With HSE, we obtain for BaSbO3 (R-3) a volume of 15.2 Å^3/atom.
Calculations on ScAlN2 (P-4m2) (at 6 GPa) with r2SCANh yield a volume of 12.0 Å^3/atom.
Calculations on Al2WTi3 (P-3m1) with GGA-PBEsol yield a volume of 15.6 Å^3/atom.
With r2SCAN-L, we obtain for AlSc4YN6 (P-3m1) a volume of 11.4 Å^3/atom.
With HSE, we obtain for ordered Au2AgZn0.5Cd0.5 (I4/mmm) (uniaxially strained by +3% along [110]) a volume of 17.6 Å^3/atom.
Calculations on AuMn2C (C2/m) with HSE yield a volume of 13.0 Å^3/atom.
Calculations on Ga3InAs3N (Pm) (uniaxially strained by +2.4% along [001]) with HSE yield a volume of 21.0 Å^3/atom.
Calculations on TiSi3C4 (R3m) (at 4 GPa) with GGA-PBEsol yield a volume of 10.8 Å^3/atom.
Calculations on BaPtBiO6 (P312) (+0.5% uniaxial strain along [11-20]) with GGA-PBEsol yield a volume of 16.3 Å^3/atom.
Calculations on Ga2InBSb3P (Cm) ((010) plane strained biaxially by +1%) with GGA-PBEsol yield a volume of 25.2 Å^3/atom.
Calculations on Zn2Al2Ba (I4/mmm) with rev-vdW-DF2 yield a volume of 22.7 Å^3/atom.
Calculations on RuTi4 (I4/m) with MACE-MPA-0 (machine-learned potential) yield a volume of 16.0 Å^3/atom.
Calculations on CaRu2GeAs (I4mm) (+1% biaxial strain in the (100) plane) with r2SCAN+SOC yield a volume of 18.2 Å^3/atom.
With DFT-LDA, we obtain for PbHOBr (P6_3mc) a volume of 18.7 Å^3/atom.
With GGA-PBEsol, we obtain for VPd3 (Pm-3m) a volume of 14.1 Å^3/atom. In experiments on VPd3 (I4/mmm), the volume is 14.34 Å³/atom (diffraction).
Calculations on ordered AgGaS1.5Te0.5 (C2) ((010) plane strained biaxially by -1.5%) with AM05 yield a volume of 22.8 Å^3/atom.